First-principles data

At the r2SCAN+rVV10 level, ordered Zr0.5Ti0.5O2 in I-4m2, no. 119 ([110] axis strained uniaxially by +1.2%) shows a calculated smallest direct gap of 2.881 eV. Experiment gives unstrained Zr0.5Ti0.5O2 (alloy, Pbcn) a band gap of 3.65 eV (diffuse reflectance at room temperature).
According to HSE06, CaAl2ZrO6 in R32, no. 155 (at the lattice parameters of CaAl2TiO6) has a calculated smallest direct gap of 5.418 eV.
At the PBE level, ordered Ba0.5Sr0.5TiO3 in P4/mmm, no. 123 shows a calculated smallest direct gap of 1.963 eV. Experiment gives Ba0.5Sr0.5TiO3 (alloy, Pm-3m) a smallest direct gap of 3.96 eV (film, optical transmittance).
At the PBE level, ordered Mg0.75Zn0.25O in P4/mmm, no. 123 shows a calculated smallest direct gap of 3.291 eV.
At the PBEsol level, ordered Sc0.6Ga0.2Al0.2N in I4mm, no. 107 ((001) plane strained biaxially by -0.75%) shows a calculated smallest direct gap of 0.206 eV.
At the PBE level, Tl2ZnTiS4 in C2/m, no. 12 (shear strain of +3% between the [100] and [010] directions) shows a calculated smallest direct gap of 0.488 eV.
According to GLLB-SC, Ge4SSe3 in Pm (+1% biaxial strain in the (001) plane) has a calculated smallest direct gap of 1.860 eV.
At the HSE06@PBE level, a freestanding sheet of ordered InSe0.5S0.5 shows a calculated smallest direct gap of 2.642 eV.
At the GLLB-SC level, a freestanding sheet of Cu2WS2Se2 (both in-plane lattice constants changed by +1.6%) shows a calculated smallest direct gap of 2.599 eV.
According to PBE0, Ga6P4SbAs in Cm, no. 8 has a calculated smallest direct gap of 2.405 eV.
At the r2SCAN level, Au2WS4 in P-42m (+1.5% uniaxial strain along [110]) shows a calculated smallest direct gap of 1.048 eV.
According to HSE06@PBE, sodium tetrathioarsenate (Na3AsS4) in P-421c, no. 114 ((100) plane strained biaxially by +2.4%, remaining dimensions unchanged) has a calculated smallest direct gap of 2.605 eV.
According to PBE+rVV10L, ordered Ba0.5Sr0.5Hf0.5Ti0.5O3 in Pmmm, no. 47 ((100) plane strained biaxially by -2%) has a calculated smallest direct gap of 2.491 eV.
According to revTPSS, InAlO3 in R32, no. 155 has a calculated smallest direct gap of 2.941 eV.
At the LDA level, ordered AlSe0.5S0.5 in P63mc, no. 186 shows a calculated smallest direct gap of 2.225 eV.
According to LDA, ordered Sn0.125Si0.875C in P3m1, no. 156 has a calculated smallest direct gap of 2.595 eV.
According to HSE06@PBE, cubic perovskite calcium zirconium trioxide (Cmmm symmetry prior to relaxation) has a calculated smallest direct gap of 5.635 eV.
At the PBE level, ordered W0.5Mo0.5O3 in P21, no. 4 ([010] axis strained by +3%, remaining dimensions unchanged) shows a calculated smallest direct gap of 1.474 eV.
According to PBE0, ordered CdS0.5Se0.5 in Pmn21, no. 31 (shear strain of +3.6% between the [100] and [010] directions) has a calculated smallest direct gap of 2.395 eV.
According to GFN1-xTB (tight binding), boron nitride (BN) in F-43m, no. 216 ((001) plane strained biaxially by +1%) has a calculated smallest direct gap of 9.551 eV. Experimentally, BN (hexagonal (layered), P63/mmc) has a smallest direct gap of 6.42 eV (film, 300 K, photocurrent excitation spectroscopy).
At the HSE06@PBE level, ordered Cd0.5Zn0.5S0.5Se0.5 in P3m1, no. 156 shows a calculated smallest direct gap of 1.412 eV. Experiment gives Cd0.5Zn0.5S0.5Se0.5 (wurtzite, P63mc) a band gap of 2.43 eV (film, 300 K, optical transmission).
At the PBEsol level, Ga6AlP3As4 in R3m (+3% uniaxial strain along [11-20]) shows a calculated smallest direct gap of 0.662 eV.
At the HSE06 level, GaCu2InO4 in P-3m1 shows a calculated smallest direct gap of 2.800 eV.
At the GW (G₀W₀@PBE) level, tungsten(IV) telluride (WTe2) in R3m, no. 160 shows a calculated smallest direct gap of 1.367 eV.